Computed values

Crystal; Symmetry; Case; Functional; Remark; Result; measured
BeLiVO₄; #82; biaxial ε∥ = +2.25%, (100) plane; optB88-vdW; -; volume 11.4 Å³/atom; -
Ca₆MgCd₃Ga₂; #107; -; DFT-r2SCAN; -; volume 27.0 Å³/atom; -
NaLi₂Se₉; #44; -; MACE-MPA-0 (machine-learned potential); -; ΔHf -0.38 eV per atom; -
3R-MoSe2; R3m; +1.5% uniaxial strain along [11-20], other dimensions held; HSE06+D3(BJ); -; theoretical Eg 1.35 eV; MoSe2 (R3m): optical gap 1.54 eV (nanostructure, 1 layer, photoluminescence)
CuSbSn; #216; -; DFT-HSE06; doubtful: it includes the strain energy of another functional's geometry; ΔHf 0.06 eV per atom; -
RhSn₂; #140; -; PBEsol+DMFT; -; "largest persistent d-electron local moment in the paramagnet 0.052 Bohr magnetons; max. instantaneous d moment 1.154 Bohr magnetons; quasiparticle mass enhancement 1.062"; -
Lu₂BiPO₆; #160; -; DFT-r2SCAN; -; "crystal density 6.887 g/cm3; mean distance to the closest neighbouring atom 1.926 Å; lattice parameter a 6.011 Å; c-axis lattice parameter 15.86 Å; average distance from the P site to its 3 nearest neighbors 1.657 Å"; -
NaAuBaSe₂; #13; -; DFT-r2SCAN; -; static dielectric constant ε0 10.4; -